Computed values

* monoclinic GeSiW (space group C2/c): PET-OMat-S (machine-learned potential) arithmetic mean of the Voigt and Reuss shear moduli 73.04 GPa, Young's modulus (Voigt–Reuss–Hill average) 193.6 GPa, Poisson's ratio (Hill) 0.325, longitudinal wave velocity of the polycrystalline aggregate 5.105 km s⁻¹, aggregate shear-wave velocity V_S 2.598 km s⁻¹, elastic Debye temperature θ_D 355.0 K
* tetragonal rubidium lithium zinc oxide (RbLiZnO2) (space group I-4m2): PBEsol+D3 volume 13.5 Å^3/atom
* BaEu3Zn2 (space group P4mm): DFT-HSE06 C13 8.38 GPa, C33 30.71 GPa, C44 12.23 GPa, largest atomic spin magnetic moment 7.102 μ_B, Poisson's ratio (Hill) 0.189, longitudinal wave velocity of the polycrystalline aggregate 2.577 km s⁻¹
* monoclinic CdClSb (space group P2_1/m): PET-OMAD-S+D3(BJ) (machine-learned potential) (remark: doubtful: this method may have relaxed the cell to another structure than the given one) arithmetic mean of the Voigt and Reuss shear moduli 14.63 GPa, Young's modulus (Voigt–Reuss–Hill average) 38.34 GPa
* tetragonal AgBO4Si (space group I-4): DFT-PBEsol (remark: doubtful) direction-averaged hole mass m_h (harmonic mean) 3.428 m_0
* rhombohedral intermetallic Ti2W3 (space group R-3m): DFT-HSE06 (remark: doubtful: it includes the strain energy of another functional's geometry) ΔE_f -0.01 eV atom⁻¹
* chalcopyrite BCuSe2, under uniaxial strain of +3% in the [110] direction: MS-PBEl volume 17.2 Å^3/atom
* YPt3P (space group I4mm): DFT-HSE06 ΔE_f -1.19 eV atom⁻¹
* tetragonal intermetallic V3Zn (space group P4/mmm): PET-OMat-S (machine-learned potential) volume 13.7 Å^3/atom
* orthorhombic AuBa4CuMg2Sn4 (space group Imm2): r²SCAN+SOC volume 33.3 Å^3/atom
* rhombohedral gold indium antimonide (Au2In3Sb) (space group R3m): DFT-r2SCAN volume 24.4 Å^3/atom
* tetragonal intermetallic MgSc3Co2 (space group P4/mmm): DFT-HSE06 calculated energy band gap 0.00 eV
* trigonal zirconium tantalum aluminum carbide (ZrTaAlC) (space group P-3m1): DFT-r2SCAN ρ(300 K) 29.1 μΩ-cm
* zinc-blende CdSe (space group F-43m), +1.5% uniaxial strain along [111]: DFT-r2SCAN volume 29.1 Å^3/atom; vs measured: unstrained CdSe (P63mc): volume 28.05 Å³/atom (diffraction)
* orthorhombic GaInS2Se (space group Cmc2_1): r²SCAN+D3(BJ) CBM effective mass 0.21 m_0
* tetragonal cobalt aluminum silicide (Co4Al3Si) (space group P4/mmm): DFT-HSE06 (remark: doubtful) lowest ω_opt(Γ) (< 0 if imaginary) 119.1 1/cm